| formula | space group | system | method | result | expt. |
|---|---|---|---|---|---|
| LaPd3Si | P4mm, no. 99 | - | DFT-r2SCAN | mean atomic volume 18.8 A^3/atom | - |
| Mn3Ir | P4/mmm, no. 123 | - | DFT-r2SCAN | μ_0M 0.91 T; degree of spin polarisation at the Fermi energy 4 % | - |
| SrAu6Ge2 | P4/mmm, no. 123 | - | DFT-r2SCAN | L* 82; CIE a* -3; CIELAB b* (+ yellow, − blue) 1; CIELAB chroma C* 3 | - |
| CsS3 | P-1, no. 2 | - | r2SCAN+rVV10 | mean atomic volume 30.2 A^3/atom | volume = 30.64 Å³/atom (diffraction) |
| SrLaIn6 | Pmm2, no. 25 | - | DFT-r2SCAN | average Bader volume of Sr 20.8 Å³; average Bader volume of La 26.1 Å³; average Bader volume of In 29.7 Å³ | - |
| SrFe3(PO4)3 | Imma, no. 74 | - | r2SCAN+U | pressure coefficient of the band gap dE_g/dP -0.7 meV/GPa; calculated dE_g/d ln V 0.08 eV; calculated volume deformation potential of the minimum direct band gap 0.06 eV; volume dependence of the magnetic moment, ∂ln m/∂ln V 0.06; bulk modulus −V(∂P/∂V) 116 GPa | - |
| Cr3NiAs4 | P2/m, no. 10 | - | DFT-r2SCAN | elastic modulus c11 159 GPa; elastic modulus c12 67.2 GPa; elastic modulus c13 75.1 GPa; elastic modulus c22 181 GPa; elastic modulus c23 77.9 GPa; elastic modulus c33 180 GPa | - |
| Ba3Pt2Zn2 | Immm, no. 71 | - | DFT-r2SCAN | elastic modulus c44 18.7 GPa; elastic modulus c55 14.0 GPa; elastic modulus c66 15.6 GPa | - |
| Ti6Bi2N | P-3m1, no. 164 | - | DFT-r2SCAN | ρλ figure of merit along the worst transport axis 22.4 ×10⁻¹⁶ Ω m² | - |
| La2Rh2Sn3 | C2/m, no. 12 | Mössbauer hyperfine parameters of 119Sn | DFT-r2SCAN | average isomer shift relative to CaSnO3 or SnO2 1.84 mm/s | - |
| Co3Ni5 | P2/m, no. 10 | - | DFT-r2SCAN | nearest-neighbour spacing d(Co–Co) 2.44 Å; nearest-neighbour spacing d(Ni–Ni) 2.44 Å | - |
| BaZnCo2F8 | P-1, no. 2 | - | r2SCAN+U | calculated band gap 3.73 eV | - |